DFT-LDA gives PbMgSSe (P3m1) an atomic volume of 29.8 Å³ per atom.

SevenNet-l3i5+D3(BJ) (machine-learned potential) predicts that Te-I (+2.4% uniaxial strain parallel to [0001]) (remark: doubtful: it relaxed to a cell whose proportions differ from the given one's by over 8%) has a strain energy E<sub>s</sub> of 0.142 meV per atom and a uniaxial tensile stress (negative in compression) of 0.062 GPa.

PET-OMAD-S+D3(BJ) (machine-learned potential) gives Bi<sub>2</sub>SbTe<sub>3</sub> (P3m1) an elastic stiffness constant C<sub>44</sub> of 40.42 GPa, a Poisson's ratio (Voigt–Reuss–Hill average) of 0.324, a v<sub>L</sub> (polycrystal) of 2.903 km s⁻¹, a transverse sound velocity v<sub>t</sub> of the polycrystalline aggregate of 1.483 km s⁻¹ and an elastic Debye temperature θ<sub>D</sub> of 157.8 K.

PET-OMat-S (machine-learned potential) predicts that rock-salt PbTe (Fm-3m) (+1.6% biaxial strain in the (111) plane) has an atomic volume of 35.9 Å³ per atom. Experiment gives unstrained PbTe (Fm-3m) a volume of 33.36 Å³/atom (120 K, diffraction).